CaCl2, sheet, -3% uniaxial strain in its plane, at right angles to a shortest lattice vector | LDA (remark: doubtful) | directional harmonic mean hole mass ⟨1/mh*⟩⁻¹ 3.078 m0
MoReS4 (space group P-3m1) | rev-vdW-DF2 | N(E) within ~0.4 eV of EF 0.452 states/eV per atom
ilmenite-type ZnGeO3 (space group R-3) | r²SCAN | energy relative to the R3c phase -63.56 meV atom⁻¹
HgBr2 (space group P42/nmc, no. 137), (001)-plane biaxial strain: -2% | TASK | calculated minimum vertical band gap 2.551 eV [expt.: unstrained HgBr2 (Cmc21): band gap = 3.6 eV (diffuse reflectance)]
Mg3ZnS4 (space group C2/m, no. 12), (010)-plane biaxial strain: -1.2% | LAK | CBM effective mass 0.36 m0
weberite-type Y3TaO7 (space group C2221, no. 20), under uniaxial strain of -1% in the [010] direction | optB88-vdW | directional harmonic mean hole mass ⟨1/mh*⟩⁻¹ 1.907 m0
Li2MgHg (space group Fm-3m, no. 225) | PBE | formation energy -0.27 eV/atom
BN (space group Fmm2, no. 42), (010)-plane biaxial strain: +4.5% | HSE03 | calculated band-gap energy 4.14 eV [expt.: unstrained BN (h-BN, P63/mmc): band gap = 6.1 eV]
CdMnPI (space group Cm, no. 8), (001)-plane biaxial strain: -1% | LDA | N(E) within ~0.4 eV of EF 0.412 states/eV per atom | maximum local spin moment 3.462 μB | energy relative to the unstrained structure 0.518 meV atom⁻¹ | direction-averaged in-plane stress σip (positive for tension) -0.430 GPa
RhSb3 (space group Im-3) | PBE (remark: without LO-TO splitting) | highest Γ-point phonon frequency 219 1/cm
B2 AuZn, (001)-plane biaxial strain: -3.6% | PBEsol | lowest zone-centre optic mode frequency (negative when imaginary) 135.5 1/cm
TaVO5 (space group C2/m) | HSEsol | calculated band-gap energy 2.82 eV